DFT results

1. CoPtRh3Al3 [P4mm, no. 99]: DFT-HSE06 V/N 13 Å³ per atom
2. paraelectric LiTaO3: DFT-PBEsol V/N 11 Å³ per atom [observed: LiTaO3 (R3c): volume = 10.57 Å³/atom (293 K, diffraction)]
3. PdSe2 [Pa-3], at 6 GPa: AM05 V/N 18 Å³ per atom [observed: PdSe2 (Pbca) at ambient pressure: volume = 21.20 Å³/atom (diffraction)]
4. RhSn2 [I4/mcm, no. 140], biaxial ε∥ = +2%, (001) plane: DFT-r2SCAN V/N 20 Å³ per atom [observed: unstrained RhSn2 (I4/mcm): volume = 19.25 Å³/atom (diffraction)]
5. Ti3NbAl2 [P4/mmm, no. 123]: DFT-r2SCAN V/N 17 Å³ per atom
6. Pt2Au3 [R-3m, no. 166], under 4 GPa pressure: rMS-RPBEl V/N 16 Å³ per atom
7. HgInAsSe [R3m, no. 160]: DFT (LDA) V/N 28 Å³ per atom
8. TiAgSi2 [P4/nmm, no. 129]: DFT-r2SCAN V/N 15 Å³ per atom
9. CaCePd2As2 [Pmma, no. 51]: DFT-PBEsol V/N 20 Å³ per atom
10. ZnSe [R3m, no. 160]: DFT-r2SCAN V/N 23 Å³ per atom [observed: ZnSe (F-43m): volume = 22.55 Å³/atom (diffraction)]
11. MgAgHg2Te4 [Ama2]: SOGGA V/N 33 Å³ per atom
12. Sr2LiAgIn4Sn2 [Amm2, no. 38]: HSE03 V/N 27 Å³ per atom